Calculated properties

AuSb2GaSe5 (P3m1)
functional: optB88-vdW
volume: 25.1 Å³/atom

BaPb₇S₁₂Zn₄ (Pm)
functional: LDA
hole eff. mass (directional harmonic avg.): 0.357 m_e

ZrSnS2Se2, sheet, +1.5% biaxial strain in its plane
functional: PBE
average nearest-neighbour interatomic distance: 2.607 Å
thickness excluding van der Waals radii: 3.164 Å
shortest S–X distance (X in the first shell): 2.507 Å
maximum distance from S to its first-shell neighbors: 2.903 Å

MoVS4 (P-6m2)
functional: rev-vdW-DF2
volume: 17.5 Å³/atom

ZnGeCl6, sheet
functional: PBEsol
electron affinity χ: 5.20 eV

MoO₉Re₂ (P4/mmm), under uniaxial strain of -2% in the [110] direction
functional: PBE
a: 3.787 Å
c-axis lattice parameter: 11.42 Å
ρ: 6.213 g/cm3
average nearest-neighbour interatomic distance: 1.887 Å
shortest Re–X distance (X in the first shell): 1.871 Å
maximum distance from Re to its first-shell neighbors: 1.905 Å

WMo3Se5Te3 (P3m1)
functional: rev-vdW-DF2
remark: doubtful
electron band mass: 0.74 m_e

t-zirconia, under uniaxial strain of +1.2% in the [001] direction
functional: PBEsol
remark: without LO-TO splitting
highest Γ-point phonon frequency: 639 1/cm
measured: unstrained ZrO2 (tetragonal, P42/nmc): highest zone-centre phonon = 648 cm⁻¹ (powder, Raman spectroscopy)

ordered Ga₀.₅Al₀.₅Bi (P3m1)
functional: PBE
enthalpy of formation: 0.05 eV atom⁻¹

AlCuRh (P3m1)
functional: LDA
remark: doubtful: it includes the strain energy of another functional's geometry
enthalpy of formation: -0.24 eV atom⁻¹

GaSi (I4̄m2)
functional: PBE
volume: 17.4 Å³/atom

AgCdCu (Imma), -2% biaxial strain parallel to (010)
functional: PBEsol
maximum distance from Cd to its first-shell neighbors: 3.284 Å
strain perpendicular to the (010) plane: 2.520 %

CuI₂NaO₆ (Pc)
functional: PBE+rVV10L
remark: doubtful
hole eff. mass (directional harmonic avg.): 4.000 m_e

NaPdPtSb (P3m1)
functional: PET-MAD-S 1.6 (machine-learned potential)
enthalpy of formation: -0.21 eV atom⁻¹

MgZnCl4 (P-4m2)
functional: rev-vdW-DF2
Hill-averaged shear modulus G_H: 8.86 GPa
E_Hill: 22.88 GPa
elastic stiffness c11: 51.44 GPa
elastic stiffness c12: 3.60 GPa
elastic stiffness c13: 13.08 GPa

ordered Mg₀.₅Zn₀.₅O (P3m1), under 5 GPa pressure
functional: PBEsol
lowest Γ-point phonon frequency excluding acoustic modes (imaginary reported as negative): 130.0 1/cm
direction-averaged optical dielectric constant: 3.753
long-wavelength refractive index n_∞ averaged over polarisation directions: 1.937